Computed values

Task: estimate the DFT (PBEsol) result for a neutral missing antimony atom (site 1 of 2) in ordered InP₀.₅Sb₀.₅ in R3m (pure-element reservoirs, 32-atom supercell).
Answer: energy of formation 1.63 eV

In experiments on InI3O9 (P63), the volume is 15.97 Å³/atom (293 K, diffraction).
Q: What does DFT (PBE) give for alpha-InI₃O₉?
A: The volume is 17.2 Å³ per atom.

Task: estimate the DFT (r2SCAN) result for zinc-site indium (site 1 of 2) in CdZn₂Te₃ in P6₃mc (substituted fraction x = 1/12).
Answer: cell parameter a 4.452 Å, unit-cell parameter c 21.96 Å, ⟨dNN⟩ (dopant site, 4-fold coordination) 2.927 Å and ΔV/V (per-atom volumes) 2.238 %

Task: estimate the DFT (r2SCAN) result for TiAg(1 0 0) in P4/nmm (film thickness 7.1 Å).
Answer: work function 3.54 eV

Task: estimate the DFT (PBEsol) result for ordered Mg₀.₆Zn₀.₄O(1 1 0) in I4/mmm (film thickness 8.5 Å).
Answer: electron affinity χ 2.77 eV

Q: What does SevenNet-l3i5 (machine-learned potential) give for neutral silver on the arsenic site (next to 6 Ag and 3 Na) in Na₃Sc₃Ag₆As₄P₂ in P321 (pure-element reservoirs, 36-atom supercell)?
A: The energy of formation is 0.83 eV.

Task: estimate the RPBE result for CSi₃ in Pm.
Answer: average DOS within approximately ±0.4 eV of the Fermi level 0.181 states/eV per atom

Q: What does PBE+D3(BJ) give for TlAg3 in Fm-3m?
A: The volume is 18.9 Å³ per atom.